Computed values

alpha-germanium telluride (R3m) by rev-vdW-DF2 => volume 27.6 Å³ per atom; vs experiment: GeTe (Fm-3m): volume 27.27 Å³/atom (diffraction)
ZnPbSSe (R3m) by PET-OMAD-S (machine-learned potential) => volume 21.6 Å³ per atom
Ba<sub>2</sub>LaNbO<sub>6</sub> (C2/m) by SevenNet-l3i5 (machine-learned potential) => volume 16.7 Å³ per atom; vs experiment: volume 16.10 Å³/atom (diffraction)
ordered Ta<sub>0.5</sub>Nb<sub>0.5</sub>P (Fmm2) by GGA-PBEsol => volume 15.6 Å³ per atom
EuPb3 (P4/mmm) by r²SCAN => volume 29.9 Å³ per atom; vs experiment: EuPb3 (Pm-3m): volume 29.74 Å³/atom (diffraction)
WS<sub>2</sub> (tungsten disulfide) (P6<sub>3</sub>/mmc), uniaxial strain ∥ [11-20]: +3% by GFN1-xTB (tight binding) => volume 17.4 Å³ per atom; vs experiment: unstrained WS2 (P63/mmc): volume 17.68 Å³/atom (diffraction)
InGaAl2S6 (P-3m1) by GGA-PBEsol => volume 19.6 Å³ per atom
LiEuHfWO<sub>6</sub> (F-43m) by GGA-PBEsol => volume 12.6 Å³ per atom
MoSeTe (P-6m2) by PBE+D3(BJ) => volume 21.8 Å³ per atom
NaMoO3 (Pm-3m) by PET-MAD-S 1.6 (machine-learned potential) => volume 11.5 Å³ per atom
ordered PbZr<sub>0.5</sub>Ti<sub>0.5</sub>O<sub>3</sub> (Pmm2), uniaxial strain ∥ [001]: +2% by PET-OMat-S (machine-learned potential) => volume 14.5 Å³ per atom
HfSn2GeO8 (Imm2) by MACE-MPA-0+D3(BJ) (machine-learned potential) => volume 11.7 Å³ per atom
TaSSe (R3m) by r2SCAN+D3(BJ) (remark: doubtful) => volume 20.8 Å³ per atom
Sr2BiNbO6 (P4/mmm), at 10 GPa by GGA-PBE => volume 14.5 Å³ per atom
simple cubic silicon by SCAN => volume 15.9 Å³ per atom; vs experiment: Si (Fd-3m): volume 20.02 Å³/atom (298 K, diffraction)
MnPtNi<sub>6</sub> (Fm-3m) by PET-OMat-S (machine-learned potential) => volume 11.7 Å³ per atom
GeSi<sub>5</sub> (P3m1) by GGA-PBE => volume 20.9 Å³ per atom
rock-salt AgCl (Fm-3m) by r²SCAN => volume 21.3 Å³ per atom; vs experiment: volume 21.33 Å³/atom (diffraction)
ordered Ga<sub>0.5</sub>Al<sub>0.5</sub>As (P3m1) by GGA-PBEsol => volume 22.8 Å³ per atom
Fe<sub>5</sub>SiC (Cmcm) by GGA-PBE => volume 10.4 Å³ per atom
AgCuO<sub>4</sub> (Amm2), at 5 GPa by PET-MAD-S 1.6 (machine-learned potential) => volume 10.0 Å³ per atom
Sc<sub>2</sub>AlN<sub>3</sub> (Immm) by GGA-PBEsol => volume 10.3 Å³ per atom
LaLuO<sub>2</sub>S (P3m1), +0.75% equibiaxial strain in (0001) by SevenNet-l3i5 (machine-learned potential) => volume 21.7 Å³ per atom
FeB-type titanium monosilicide (Pnma), uniaxial strain ∥ [001]: +2% by r²SCAN => volume 14.9 Å³ per atom
ordered Sn<sub>0.375</sub>Si<sub>0.125</sub>Ge<sub>0.5</sub> (R3), -1% equibiaxial strain in (0001) by GGA-PBE => volume 24.7 Å³ per atom
ordered W<sub>0.5</sub>Mo<sub>0.5</sub>Se<sub>2</sub> (P-3m1) by GFN1-xTB (tight binding) => volume 19.3 Å³ per atom
MgZn<sub>2</sub>O<sub>3</sub> (P3m1) by GGA-PBEsol => volume 11.9 Å³ per atom
LiNbS<sub>3</sub> (C2/m), at 16 GPa by PET-OMAD-S (machine-learned potential) => volume 14.7 Å³ per atom
VPtS<sub>4</sub> (P2/m), at 6 GPa by TPSS => volume 16.7 Å³ per atom
PbSnO2Se (P4/mmm) by PET-OMat-S (machine-learned potential) => volume 18.9 Å³ per atom
In<sub>4</sub>Al<sub>2</sub>NSb<sub>5</sub> (P3m1) by SevenNet-0 (machine-learned potential) => volume 30.7 Å³ per atom
NiCuAl2 (P4/mmm), -1.5% biaxial strain in the (110) plane by GGA-PBE => volume 12.4 Å³ per atom